DFT results

Rb2SrCd2S4 (space group C2/m), +1% biaxial strain in the (001) plane / HSE06 / calculated band gap 2.71 eV
trigonal Sn3Ge8Pb (space group P3m1), -2.25% equibiaxial strain in (11-20) / optPBE-vdW / volume 27.9 Å³ per atom
tetragonal CaAg2Cu4 (space group I4/mmm) / PET-OMAD-S (machine-learned potential) / formation energy 0.00 eV per atom
trigonal VMoSi2C4 (space group P3m1), keeping the WMoSi2C4 lattice / PBEsol / resistivity at 300 K 157.8 μΩ cm
LaNi3Cu2 (space group P6/mmm) / PBEsol / volume 14.2 Å³ per atom
trigonal Ba2H2O2ClBr (space group P3m1) / SCAN0 / calculated smallest direct gap 6.883 eV
orthorhombic HgCd3Se2Te2 (space group Amm2) / PBEsol / bulk modulus 46 GPa
ZrFeRhGa (space group F-43m), at 12 GPa / PBEsol / volume 13.5 Å³ per atom
chalcopyrite AgGaSe2 (space group I-42d) / PET-OMAD-S (machine-learned potential) / volume 24.3 Å³ per atom [measured: volume = 24.26 Å³/atom (diffraction)]
triclinic Mo3WSe12 (space group P-1) / PET-MAD-S 1.6 (machine-learned potential) / shear modulus (Hill average) 45.18 GPa / Young's modulus (Hill average) 109.0 GPa / Poisson's ratio (Hill average) 0.206 / longitudinal speed of sound in a polycrystal 4.333 km/s / transverse speed of sound in a polycrystal 2.637 km/s / elastic Debye temperature 306.4 K
tetragonal Sr2SiGeN4 (space group I-4) / AM05 / mean electron effective mass 0.32 electron masses
rhombohedral Ca2CoPt3 (space group R-3m) / HSE06 (remark: not the ground state; without LO-TO splitting) / highest zone-center phonon frequency 249 cm⁻¹
LiK2BiCl6 (space group R3) / HSE06+BSE / binding energy of the lowest direct exciton 1.244 eV / energy of the lowest bright exciton 3.651 eV / refractive index at 589 nm with excitons 1.992
Mg2CdZn3S6 (space group P3m1) / LDA (remark: doubtful: it includes the strain energy of another functional's geometry) / formation energy -0.92 eV per atom
tetragonal CeSnO4 (space group P4/mmm) / HSE06 / calculated smallest direct gap 2.527 eV
In2AlGaP2Sb2 (space group Pm) / B3LYP / calculated band gap 0.84 eV
In3GaAlSb5 (space group R3m), +3% shear strain between [0001] and [1-100] / r2SCAN / mean distance to the nearest neighbour 2.730 Å / shortest distance from Sb to its first shell of neighbours 2.658 Å / longest distance from Sb to its first shell of neighbours 2.841 Å
rhombohedral Ba3Sc4O9 (space group R-3) / DD-r2SCANH / calculated smallest direct gap 6.255 eV
rhombohedral Li2InBiCl6 (space group R-3) / PBEsol / mean electron effective mass 0.72 electron masses
WRh5Al4 (space group P4/mmm) / r2SCAN / volume 13.4 Å³ per atom
Al2GaPO7 (space group Cm) / BEEF-vdW / shear modulus (Hill average) 73.52 GPa / Young's modulus (Hill average) 191.4 GPa / highest zone-centre vibration of the computed cell 1125 cm⁻¹ / energy of mixing from Al3PO7 and Ga3PO7 in the R3m structure 2.549 meV/atom / Poisson's ratio (Hill average) 0.301 / longitudinal speed of sound in a polycrystal 8.334 km/s
Hf5Pd3 (space group P4/mmm) / PBEsol / formation energy -0.53 eV per atom
triclinic ZnPbSn2P3Sb (space group P1), -1% equibiaxial strain in (100) / HSE06 / calculated band gap 0.50 eV
tetragonal MgAg2SnSe4 (space group P-42m) / SevenNet-l3i5 (machine-learned potential) / elastic constant C44 15.92 GPa / Poisson's ratio (Hill average) 0.371 / longitudinal speed of sound in a polycrystal 3.507 km/s / transverse speed of sound in a polycrystal 1.588 km/s / elastic Debye temperature 174.8 K